Calculated properties

Formula, Symmetry, Case, lab value, Theory, Remark, Calculated bandgap energy [eV]
(110)-oriented VAu8 surface, I4/mmm, film 18.5 angstroms in thickness, -, r²SCAN, not the ground state, 0.00
(010)-oriented Ba3Zn2P4 surface, C2/m, film 8.6 angstroms in thickness, -, HSE03, -, 0.48
ZrPt2Se5Te, Cm, -, -, r2SCAN+D3(BJ), -, 0.57
ZnCdGa, P4/nmm, -, -, LDA, -, 0.00
(10-10)-oriented GaAl2N3 surface, P31m, film 9.4 angstroms in thickness, "GaAl2N3 (alloy, P63mc): band gap = 4.87 eV (film, optical transmittance and reflectance)", HSE, -, 3.85
(11-20)-oriented Pt2Pd7 surface, P-31m, film 9.5 angstroms in thickness, -, HSE, -, 0.00
DySBr, Pmmn, "sheet, 1 layer", -, r2SCAN+D3(BJ), -, 0.72
Co2GaGe2, P-3m1, -, -, GGA-PBEsol, -, 0.00
In3AlGaP2As3, Pm, -, -, PBE0, -, 1.65
AgAuS2, C2/m, -, -, HSE, -, 0.58
InGa5Al2N2P6, Cm, -, -, HSE, -, 0.00
ordered GeS0.25Se0.75, Cmc2_1, -, "GeS0.25Se0.75 (alloy, Pnma): band gap = 1.27 eV (nanostructure, diffuse reflectance)", HSE, -, 1.27